First-principles data

Formula; Space group; Case; Functional; Remark; Net moment [μB per atom]; expt.
Y3Ni2Al7; R-3m; -; PBE; -; 0.00; -
SnPbNi3; R-3m; -; PBE; -; 0.00; -
Co2CaAs2; I4/mmm; -; PBEsol; -; 0.25; -
FeBiO3; R3c; -1.5% biaxial strain in the (0001) plane, other dimensions held; HSEsol; not the ground state; 1.00; FeBiO3 (perovskite): saturation moment per atom = 0.01 μB (in a saturating field, 5 K, weak ferromagnetism of canted antiferromagnet, epitaxial film, SQUID magnetometry)
inverse Heusler AlCoMn2; -; +1.6% biaxial strain in the (001) plane; PBE; doubtful; 0.50; unstrained AlCoMn2 (inverse Heusler, F-43m): saturation moment per atom = 0.487 μB (arc-melted)
VBaSi3O9; Cc; -; PBE+U; -; 0.07; -
MnBaSb2; I4/mmm; +2.4% biaxial strain in the (100) plane, other dimensions held; PBEsol; -; 0.00; -
Ni3Pd3FeMn; P4mm; -; PBE; -; 1.19; -
PtTiTe4; P2/m; -; r2SCAN; -; 0.05; -
Co2CuI6; -; ultrathin sheet; r2SCAN; doubtful; 0.15; -
Fe10Mo2Lu; Immm; -; PBE; -; 1.39; Fe10Mo2Lu (ThMn12 type, I4/mmm): saturation moment per atom = 0.815 μB (4.2 K)
NiFe5Mn2B4; Pm; -; LDA; doubtful; 0.52; -
Sn2VS6; P-3m1; -1.5% uniaxial strain along [0001]; LDA; -; 0.11; -
YScV2O6; P-3m1; -; PBEsol; -; 0.33; -
NiCo2Ru3; P4/mmm; -; PBE; -; 0.61; -
rutile VO2; -; +2.4% biaxial strain in the (001) plane; PBEsol; -; 0.31; -
Al3Co4Si; R3; +0.8% biaxial strain in the (0001) plane; PBEsol; -; 0.00; -
cubic CoLaO3; -; at 5 GPa; r2SCAN; doubtful; 0.31; CoLaO3 (phase not stated): saturation moment per atom = 0.14 μB (film, 10 K, epitaxially strained on LSAT(111))
GeCr4O7; P63; -; PBE+U; -; 0.00; -
Ni3Pd; Cmmm; -; PW91; -; 0.57; Ni0.75Pd0.25 (alloy, Fm-3m): saturation moment per atom = 0.59 μB
RuCo; Cmmm; at 6 GPa; PBEsol; -; 1.04; -
BaVS3; P63/mmc; on the lattice of BaZrS3; PBE; -; 0.20; -
Al2NiTa3B; Fd-3m; -; PBE; -; 0.00; -
V2LiO4; Fd-3m; -3% uniaxial strain along [001]; SCAN; -; 0.43; -